{"formula": "Al5 In3 N8", "sg": "Cm", "case": "Pb incorporated on the In sublattice (Pb(In)) (site 3 of 3), 1 in every 9 substituted", "xc": "SCAN", "computed width of the largest electronic gap close to E_F [eV]": 1.661, "computed electronic gap between occupied and empty levels [eV]": 0.000}
{"formula": "KTlCl2", "sg": "R-3m", "case": "neutral Cu interstitial, 28-atom cell", "xc": "r2SCAN", "maximum host-atom displacement [Å]": 0.483}
{"formula": "Ag2 Ba1 S4 V1", "sg": "I222", "xc": "AM05", "net magnetization [Bohr magnetons per atom]": 0.13}
{"formula": "Al2 Co2 Cu3", "sg": "R3m", "xc": "r2SCAN+rVV10", "net magnetization [Bohr magnetons per atom]": 0.47}
{"formula": "cesium tetrabromogallate (CsGaBr4)", "sg": "Pnma", "case": "neutral missing Cs atom (V(Cs)), 24-atom simulation cell", "xc": "DD-RSH-CAM", "computed electronic gap between occupied and empty levels [eV]": 0.000}
{"formula": "Al1 Ga1 In6 N8", "sg": "Cm", "case": "neutral missing N atom (V(N)) (site 3 of 8), 32-atom simulation cell", "xc": "r2SCAN", "average outward displacement of the defect's nearest neighbors [Å]": 0.050, "maximum host-atom displacement [Å]": 0.233}
{"formula": "Be2SeTe", "sg": "I-42d", "case": "(110) surface, 9.5 Å film", "xc": "HSE06", "E_vac − E_VBM [eV]": 6.13}
{"formula": "(010) Cu1 Ge4 La2 Pt1 surface", "sg": "Amm2", "case": "d_slab = 10.9 Å", "xc": "r2SCAN+SOC", "mean density of states in a window of roughly ±0.2 eV centred on E_F [states/eV per atom]": 0.422}
{"formula": "orange mercury(II) iodide", "sg": "I4_1/amd", "case": "freestanding sheet, N = 2 layers", "xc": "HISS", "computed E_g (direct) [eV]": 2.901, "hole effective mass (harmonic mean over directions) [mₑ]": 0.787, "expt.": "bulk HgI2 (P42/nmc): band gap = 2.13 eV"}
{"formula": "Co3 Ni3 V1", "sg": "P6_3/m", "xc": "PBEsol", "net magnetization [Bohr magnetons per atom]": 0.68}
{"formula": "Al8 Cu2 Mo1 W1", "sg": "P312", "case": "In incorporated on the Al sublattice (In(Al)) (next to 6 Al, 3 Cu and 3 W), 1 in every 24 substituted", "xc": "optB86b-vdW", "remark": "doubtful: it includes the strain energy of another functional's geometry", "substitutional energy [eV]": 1.02}
{"formula": "Bi4 Ge1 Te7", "sg": "P-3m1", "case": "Sr incorporated on the Bi sublattice (Sr(Bi)) (site 2 of 2), 1 in every 16 substituted", "xc": "HSE06", "computed width of the largest electronic gap close to E_F [eV]": 0.875, "computed electronic gap between occupied and empty levels [eV]": 0.000, "expt.": "undoped Bi4 Ge1 Te7 (P-3m1): band gap = 0.21 eV (powder, temperature dependence of resistivity in the intrinsic region)"}
{"formula": "La5Zn2Sn", "sg": "I4/mcm", "case": "neutral La interstitial, 32-atom cell, from the pure elements", "xc": "r2SCAN", "energy of formation [eV]": 0.96}
{"formula": "Ga2 Pt2 Sc1 Sr1", "sg": "P-3m1", "xc": "r2SCAN", "mean density of states in a window of roughly ±0.2 eV centred on E_F [states/eV per atom]": 0.533}
{"formula": "Ga3 Pd1 Sc2", "sg": "P6_3/mmc", "case": "neutral interstitial H (H(i)), 36-atom simulation cell", "xc": "GAM", "mean density of states in a window of roughly ±0.4 eV centred on E_F [states/eV per atom]": 0.739}
{"formula": "cobalt carbodiimide (CoCN2)", "sg": "P6_3/mmc", "case": "neutral missing Co atom (V(Co)), 32-atom simulation cell", "xc": "BEEF-vdW", "mean density of states in a window of roughly ±0.4 eV centred on E_F [states/eV per atom]": 0.315}
{"formula": "(100) Br4 Fr5 I1 surface", "sg": "Immm", "case": "d_slab = 10.5 Å", "xc": "HSE06", "surface energy per unit area [J/m2]": 0.15}
{"formula": "Co2 Si2 Zr1", "sg": "I4/mmm", "xc": "SOGGA", "mean density of states in a window of roughly ±0.4 eV centred on E_F [states/eV per atom]": 0.561}
{"formula": "Ca2 O4 Ti1", "sg": "Fddd", "case": "neutral missing Ca atom (V(Ca)), 28-atom supercell, referenced to the pure elements", "xc": "LDA", "remark": "doubtful: it includes the strain energy of another functional's geometry", "energy of formation [eV]": 10.13}
{"formula": "Mg4RhAu2Ag", "sg": "R-3m", "xc": "PET-MAD-S 1.6 (machine-learned potential)", "C44 [GPa]": 26.79, "Voigt-Reuss-Hill Poisson ratio ν_VRH": 0.351, "isotropic aggregate V_P [km/s]": 3.802, "S-wave velocity of the polycrystalline material [km/s]": 1.823, "elastic-constant Debye temperature T_D [K]": 239.1}
{"formula": "BaNiO3", "sg": "P63mc", "case": "(11-20) surface, 11.2 Å film", "xc": "HSE06", "remark": "doubtful: it includes the strain energy of another functional's geometry", "surface energy per unit area [J/m2]": 0.90}
{"formula": "Ga8 Pt1 Y2", "sg": "P4/mmm", "xc": "r2SCAN+SOC", "mean density of states in a window of roughly ±0.4 eV centred on E_F [states/eV per atom]": 0.314}
{"formula": "Ag1 Au2 Cd3 Y3", "sg": "P-62m", "xc": "PBEsol", "mean density of states in a window of roughly ±0.4 eV centred on E_F [states/eV per atom]": 0.656, "highest zone-center phonon frequency of the computed cell [cm^-1]": 166.9}
{"formula": "zinc molybdate (ZnMoO4)", "sg": "P2/c", "case": "Ag incorporated on the Zn sublattice (Ag(Zn)), 1 in every 4 substituted", "xc": "HSE06", "remark": "doubtful: this method may have relaxed the cell to another structure than the given one", "computed width of the largest electronic gap close to E_F [eV]": 1.459, "computed electronic gap between occupied and empty levels [eV]": 1.459, "expt.": "undoped ZnMoO4 (P2/c): band gap = 3.17 eV (powder, diffuse reflectance)"}
{"formula": "SrMgAl3", "sg": "I-4m2", "case": "neutral Mg vacancy, 45-atom cell, from the pure elements", "xc": "HSE06", "remark": "doubtful: it includes the strain energy of another functional's geometry", "energy of formation [eV]": 1.12}
{"formula": "Sc4InAl2N7", "sg": "Cm", "case": "neutral In-on-Al antisite (site 2 of 2), 42-atom cell, from the pure elements", "xc": "PET-OMat-S (machine-learned potential)", "energy of formation [eV]": 3.08}
{"formula": "Hf2VN3", "sg": "P-3m1", "case": "(10-10) surface, 5.4 Å film", "xc": "r2SCAN+SOC", "remark": "doubtful", "vacuum work function [eV]": 3.52}
{"formula": "Ca1 Ga2 Pt2", "sg": "P4/nmm", "case": "neutral antisite Ga on the Ca sublattice (Ga(Ca)), 30-atom simulation cell", "xc": "HSE06", "mean density of states in a window of roughly ±0.4 eV centred on E_F [states/eV per atom]": 0.307}
{"formula": "Ge1 Sc2 Se4", "sg": "R3m", "case": "neutral interstitial Li (Li(i)), 28-atom supercell, referenced to the pure elements", "xc": "HSE06", "remark": "doubtful: it includes the strain energy of another functional's geometry", "energy of formation [eV]": -1.53}
{"formula": "B1 La2 Pd6 Sn1", "sg": "C2/m", "case": "neutral interstitial Kr (Kr(i)), 30-atom supercell, referenced to the pure elements", "xc": "PBEsol", "energy of formation [eV]": 3.82}
{"formula": "Ag1 Y4 Zn1", "sg": "P4/mmm", "xc": "PET-OMAD-S (machine-learned potential)", "Voigt–Reuss–Hill shear modulus [GPa]": 28.08, "isotropic Young's modulus in the Voigt–Reuss–Hill (VRH) scheme [GPa]": 71.37, "C11 [GPa]": 80.58, "C12 [GPa]": 32.61, "C13 [GPa]": 42.32, "C33 [GPa]": 71.17}
{"formula": "BaAuAl6", "sg": "P4/mmm", "case": "neutral Al interstitial, 32-atom cell", "xc": "r2SCAN", "mean density of states in a window of roughly ±0.4 eV centred on E_F [states/eV per atom]": 0.257}